Task: estimate the PET-OMat-S (machine-learned potential) result for VCu2 (Immm) (remark: without LO-TO splitting).
Answer: highest zone-center phonon frequency 263 cm-1

Q: What does GGA-PBEsol give for AgCuAl2S4 (I-42m) (remark: without LO-TO splitting)?
A: The highest zone-center phonon frequency is 445 cm-1.

Q: What does HSE give for AgLaZnIn2 (I4mm) (remark: without LO-TO splitting)?
A: The highest zone-center phonon frequency is 204 cm-1.

Q: What does GFN1-xTB (tight binding) give for 3C-silicon carbide (remark: without LO-TO splitting)?
A: The highest zone-center phonon frequency is 687 cm-1.
In the lab, SiC (F-43m) shows a highest zone-centre phonon of 797.5 cm⁻¹ (3C (zinc blende), 292 K, FTIR reflectance).

Task: estimate the GGA-PBEsol result for LaRuBiO6 (P312) (remark: without LO-TO splitting).
Answer: highest zone-center phonon frequency 664 cm-1

Q: What does SevenNet-l3i5+D3(BJ) (machine-learned potential) give for Al3B3As4Sb2 (P3m1) (+1.5% biaxial strain in the (0001) plane, other dimensions held) (remark: without LO-TO splitting)?
A: The highest zone-center phonon frequency is 677 cm-1.

Q: What does PET-OMat-S (machine-learned potential) give for Ca3La2 (R-3m) (at 8 GPa) (remark: without LO-TO splitting)?
A: The highest zone-center phonon frequency is 215 cm-1.

Task: estimate the PET-OMAD-S (machine-learned potential) result for La2ScSn2 (Immm) (remark: without LO-TO splitting).
Answer: highest zone-center phonon frequency 215 cm-1

Q: What does HSE give for CdGaAlSSe3 (P1) (+2% biaxial strain in the (001) plane) (remark: without LO-TO splitting)?
A: The highest zone-center phonon frequency is 412 cm-1.

Task: estimate the PET-OMat-S (machine-learned potential) result for MgScInSi (Pmmm) (remark: without LO-TO splitting).
Answer: highest zone-center phonon frequency 284 cm-1

Q: What does r²SCAN give for AgSnSb (F-43m) (+2.25% uniaxial strain along [001]) (remark: without LO-TO splitting)?
A: The highest zone-center phonon frequency is 105 cm-1.

Task: estimate the PET-OMat-S (machine-learned potential) result for LuScB2O6 (R-3) (+1% uniaxial strain along [0001]) (remark: without LO-TO splitting).
Answer: highest zone-center phonon frequency 1198 cm-1

Task: estimate the HSE result for YScIn2N4 (P4mm) (+2% biaxial strain in the (001) plane, other dimensions held) (remark: without LO-TO splitting).
Answer: highest zone-center phonon frequency 628 cm-1

Q: What does PET-OMAD-S (machine-learned potential) give for MgAg2PbS4 (P-42m) (remark: without LO-TO splitting)?
A: The highest zone-center phonon frequency is 336 cm-1.

Task: estimate the PET-OMat-S (machine-learned potential) result for Cd3Sc3Bi3SeS2 (Cm) (remark: without LO-TO splitting).
Answer: highest zone-center phonon frequency 320 cm-1

Q: What does r²SCAN give for L12 VPt3 (-2% uniaxial strain along [111]) (remark: without LO-TO splitting)?
A: The highest zone-center phonon frequency is 206 cm-1.

Task: estimate the MACE-MPA-0 (machine-learned potential) result for Hf3InN (Pm-3m) (on the lattice of Ti3InN) (remark: without LO-TO splitting).
Answer: highest zone-center phonon frequency 567 cm-1

Q: What does GGA-PBEsol give for Ca2FeCo3Si2P2 (C2) (-2.4% biaxial strain in the (001) plane) (remark: without LO-TO splitting)?
A: The highest zone-center phonon frequency is 433 cm-1.

Q: What does GGA-PBEsol give for Al2B2AsBi3 (C2) (on the lattice of Ga2B2AsBi3) (remark: without LO-TO splitting)?
A: The highest zone-center phonon frequency is 559 cm-1.

Task: estimate the MACE-MPA-0 (machine-learned potential) result for Ga2AlN2P (P3m1) (remark: without LO-TO splitting).
Answer: highest zone-center phonon frequency 586 cm-1

Q: What does GAM give for Rb4HgP2 (R-3m) (remark: without LO-TO splitting)?
A: The highest zone-center phonon frequency is 306 cm-1.

Task: estimate the optPBE-vdW result for SrAgO2 (P4/mmm) (remark: without LO-TO splitting).
Answer: highest zone-center phonon frequency 529 cm-1

Q: What does GGA-PBEsol give for Si2CSn (Fmm2) (+3% biaxial strain in the (010) plane) (remark: without LO-TO splitting)?
A: The highest zone-center phonon frequency is 663 cm-1.

Q: What does HSE give for SrCaZnAs2 (Cmc2_1) (-0.8% biaxial strain in the (100) plane) (remark: without LO-TO splitting)?
A: The highest zone-center phonon frequency is 259 cm-1.